Computed values

With HSE03, we obtain for tetragonal InPS4 in I-4 a calculated smallest direct gap of 3.403 eV. In the lab, it shows a band gap of 3.44 eV.

With r2SCAN meta-GGA, we obtain for orthorhombic RuV3O8 in Pmmm (remark: doubtful) a density of states within about 0.4 eV of the Fermi level of 0.450 states/eV per atom, a spin polarisation near the Fermi level of 67.49 % and a largest spin moment on one atom of 0.976 μB.

Calculations on tetragonal Tl2SiBrI5 in I4mm with DFT (PBE) yield a formation energy of -0.7 eV per atom.

With PW91, we obtain for calcite CaCO3 in R-3c an electron effective mass of 1.89 electron masses.

With PBE0@PBE, we obtain for tetragonal CdZnS2 in P-4m2 a calculated band gap of 3.3 eV.

With r2SCAN meta-GGA, we obtain for cubic YHfFe4 in F-43m (spins ferromagnetic) a density of states within about 0.2 eV of the Fermi level of 0.343 states/eV per atom, a spin polarisation near the Fermi level of -26.46 % and a largest spin moment on one atom of 2.282 μB.

With DFT (PBEsol), we obtain for tetragonal TiWO5 in I4mm a formation energy of -2.5 eV per atom.

With DFT (PBEsol), we obtain for monoclinic Au10InBi in C2 (-1.5% biaxial strain in the (100) plane, other dimensions held) a density of states within about 0.4 eV of the Fermi level of 0.284 states/eV per atom, an energy relative to the unstrained cell of 8.622 meV/atom and a mean in-plane stress, positive in tension of -5.084 GPa.

Calculations on orthorhombic InGaAl2N4 in Pmm2 with DFT (PBE) yield a lattice constant a of 3.410 Å, a lattice constant b of 4.621 Å, a lattice constant c of 5.968 Å, a density of 5.201 g/cm³ and a mean distance to the nearest neighbour of 1.930 Å.

With DFT (PBEsol), we obtain for trigonal Co2NBr in P3m1 (remark: doubtful) a density of states within about 0.2 eV of the Fermi level of 1.023 states/eV per atom, a mean Fermi velocity of 1.667 10⁵ m/s, a spin polarisation near the Fermi level of -17.27 % and a largest spin moment on one atom of 1.389 μB.

Calculations on monoclinic HfZrCl8 in P2 with PBE+D3(BJ) yield a calculated band gap of 3.6 eV.

Calculations on tetragonal ZrHfC2 in P4/mmm with DFT (PBE) yield a density of 9.525 g/cm³, a mean distance to the nearest neighbour of 2.339 Å, a lattice constant a of 3.308 Å, a lattice constant c of 4.679 Å and a mean distance from the Hf site to its 6 nearest neighbours of 2.339 Å.

With DFT (PBEsol), we obtain for trigonal WMoS3Se in P3m1 (-1.5% uniaxial strain along [0001]) a calculated smallest direct gap of 1.179 eV.

Calculations on inverse spinel Cd2SnO4 in Imma with PET-OMAD-S (machine-learned potential) yield a volume of 14 Å³ per atom. Experimentally, Cd2SnO4 (Pbam) has a volume of 12.51 Å³/atom (diffraction).

With AM05, we obtain for tetragonal SnGeSi2P4 in I-4 (remark: doubtful: it includes the strain energy of another functional's geometry) a formation energy of 0.1 eV per atom.

Calculations on MgZnO2 in R-3m (-1.5% biaxial strain in the (0001) plane) with rev-vdW-DF2 yield an energy relative to the unstrained cell of 4.529 meV/atom and a mean in-plane stress, positive in tension of -5.390 GPa.